Task: estimate the DFT (PBE) result for TaTi2Co8Ni in Pmm2, no. 25.
Answer: cell volume per atom 11.8 Å³/atom

Task: estimate the r2SCAN meta-GGA result for LiV2O4 spinel.
Answer: cell volume per atom 9.9 Å³/atom
As measured, it has a volume of 10.00 Å³/atom (295 K, diffraction).